When SnGeSi2O8 (#5) (-0.8% uniaxial strain along [100]) is calculated with DFT (PBEsol), the volume is 15.3 Å³/atom.
We ran rev-vdW-DF2 on CoFe3Te4 (#115) (-1.5% biaxial strain in the (001) plane) and found that its volume is 20.9 Å³/atom.
We ran SevenNet-l3i5 (machine-learned potential) on CdZn3O4 (Cm) and found that its volume is 13.5 Å³/atom.
We ran optB88-vdW on Hg (#191) and found that its volume is 29.4 Å³/atom. Experimentally, Hg (P21/c) has a volume of 45.13 Å³/atom (diffraction).
When AlN (#187) is calculated with r2SCAN meta-GGA, the volume is 8.8 Å³/atom. Experiment gives AlN (P63mc) a volume of 10.43 Å³/atom (diffraction).
We ran MACE-MPA-0 (machine-learned potential) on AuCoNdSi3 (#187) (remark: not the ground state) and found that its volume is 16.7 Å³/atom.
We ran DFT (PBEsol) on spinel Ni2ZnO4 (-2% biaxial strain in the (111) plane) and found that its volume is 9.5 Å³/atom.
We ran r2SCAN meta-GGA on Ti2IrPdSi4 (Pm) and found that its volume is 14.5 Å³/atom.
When Al3GaEu2 (#166) is calculated with MACE-MPA-0 (machine-learned potential), the volume is 21.8 Å³/atom.
We ran DFT (PBE) on HfTi2PbO6 (#155) and found that its volume is 12.1 Å³/atom.
When ZrTiAs2 (P-6m2) (P-6m2 order with 9% unlike pairs) is calculated with DFT (PBEsol), the volume is 18.4 Å³/atom.
We ran DFT (PBEsol) on Pb2GeS3 (#156) and found that its volume is 23.3 Å³/atom.
We ran DFT (PBE) on La2NP (R-3m) (-1% biaxial strain in the (0001) plane) and found that its volume is 22.6 Å³/atom.
We ran DFT (PBE) on Ti2AlLiO6 (#25) and found that its volume is 13.4 Å³/atom.
When Cd2MgO3 (#164) (-2% biaxial strain in the (0001) plane) is calculated with DFT (PBE), the volume is 12.0 Å³/atom.
We ran r2SCAN meta-GGA on Hg4MgS5 (#82) and found that its volume is 25.4 Å³/atom.
We ran DFT (PBE) on PdLu4Ge8 (#25) (at 10 GPa) and found that its volume is 18.2 Å³/atom.
We ran DFT (PBEsol) on AuTe2I (#51) (-1.5% biaxial strain in the (010) plane) and found that its volume is 29.2 Å³/atom. Measurements on unstrained AuTe2I (Pmma) find a volume of 30.24 Å³/atom (diffraction).
We ran DFT (PBE) on Cu3Pd3CoMn (#25) and found that its volume is 13.6 Å³/atom.
We ran PET-OMat-S (machine-learned potential) on CuCo2CrO4 (C2/m) (+1% biaxial strain in the (001) plane) and found that its volume is 10.6 Å³/atom.
We ran SevenNet-l3i5 (machine-learned potential) on In2ZrN2S2 (P-6m2) (at 8 GPa) and found that its volume is 17.0 Å³/atom.
When In2SbAs (Ima2) is calculated with PET-OMat-S (machine-learned potential), the volume is 33.1 Å³/atom.
We ran MACE-MPA-0 (machine-learned potential) on NbTiPb2O6 (#123) and found that its volume is 13.3 Å³/atom.
We ran SevenNet-0 (machine-learned potential) on RuHfSe4 (#123) and found that its volume is 20.8 Å³/atom.